Formula, Space group, Method, Formation energy [eV/atom], measured
I3MgNa, "C2/m, monoclinic", DFT (r2SCAN), -1.29, -
barium ferromolybdate, "Cmcm, orthorhombic", DFT (r2SCAN), -2.56, -
BeH4Na2, "P-3m1, trigonal", DFT (r2SCAN), -0.27, -
V2CH, P3m1, DFT (r2SCAN), -0.53, -
Fe4AlGe3, R3, DFT (r2SCAN), 0.01, -
B3CN2Na, "Amm2, orthorhombic", DFT (r2SCAN), -0.88, -
KInSe2, R-3m, r2SCANh, -1.08, -
rock-salt cadmium telluride, "Fm-3m, cubic", hybrid DFT (HSE06), -0.38, CdTe (F-43m): formation enthalpy = -102.6 kJ/mol (298 K)
Co2O5Sr2, "Cmmm, orthorhombic", r2SCAN+U, -2.06, -
PbYb2, "P6_3/mmc, hexagonal", DFT (r2SCAN), -0.64, "PbYb2 (Pnma): formation enthalpy = -201 kJ/mol (300 K, direct synthesis calorimetry)"
KV2O4, Immm, r2SCAN+U, -2.39, -
barium fluorosilicate, "R-3m, rhombohedral", PBE0, -3.72, formation enthalpy = -2894 kJ/mol (298 K)
VOF, Pca21, r2SCAN+U, -2.82, -
Mn9O8Cl2, R-3m, r2SCAN+U, -1.87, -
Cr2F6Rb, "C2, monoclinic", r2SCAN+U, -2.92, -
PH2F3, P1, r2SCAN+D4, -1.72, -
Lu2O3, R-3c, DFT-PBE, -3.48, Lu2O3 (Ia-3): formation enthalpy = -449.8 kcal/mol (298 K)
AgSeTl, "Pnma, orthorhombic", HSEsol, -0.29, "formation enthalpy = -74.3 kJ/mol (298 K, EMF)"
CoIrNi5, "P1, triclinic", DFT (r2SCAN), 0.00, -
GeNiTi, "Pnma, orthorhombic", DFT (r2SCAN), -0.70, -
Cr3Li4O8V, "C2/m, monoclinic", r2SCAN+U, -2.42, -
Cu3S3Sb, "R3c, rhombohedral", hybrid DFT (HSE06), -0.30, "Cu3S3Sb (P21/c): formation enthalpy = -189.3 kJ/mol (powder, 298 K, EMF with solid electrolyte)"
AsCdRb, "P-6m2, hexagonal", DFT (r2SCAN), -0.52, -
BiHf2Ir2, "P4/mbm, tetragonal", DFT-PBE, -0.63, -